First-principles data

* EuSO4 [Cmcm]: r2SCAN (remark: the magnetic order is undecided) largest atomic moment 6.79 μB, magnetisation 0.94 T, lead of parallel spins over the best other order 0.0 meV per magnetic atom
* VHO [P4/mmm]: r2SCAN largest atomic moment 0.80 μB, magnetisation 0.00 T, size of the spin polarisation at Fermi level 0.0 %, lead of parallel spins over the best other order -117 meV per magnetic atom
* Fe2CoPt [P4/mmm]: r2SCAN largest atomic moment 3.22 μB, magnetisation 1.91 T, size of the spin polarisation at Fermi level 62 %, lead of parallel spins over the best other order 164.5 meV per magnetic atom
* KCoFeO4 [I-4]: r2SCAN largest atomic moment 3.25 μB, magnetisation 0.00 T, lead of parallel spins over the best other order -639 meV per magnetic atom
* Co2(OH)3Br [R-3m]: r2SCAN (remark: the magnetic order is undecided) largest atomic moment 2.61 μB, magnetisation 0.34 T, lead of parallel spins over the best other order -8 meV per magnetic atom
* MoReCl7 [P1]: r2SCAN+U largest atomic moment 1.99 μB, magnetisation 0.00 T
* ilmenite NiTiO3: r2SCAN largest atomic moment 1.62 μB, magnetisation 0.00 T, lead of parallel spins over the best other order -5 meV per magnetic atom; vs lab value: ordered moment 2.25 μB (for Ni), saturation moment per atom 0.446 μB (in a saturating field, 1.5 K, pulsed-field magnetisation)
* Fe(SO4)F [C2/c]: r2SCAN+U largest atomic moment 4.04 μB, magnetisation 0.00 T, lead of parallel spins over the best other order -62 meV per magnetic atom; vs lab value: ordered moment 4.32 μB (for Fe, at 2 K, by neutron diffraction)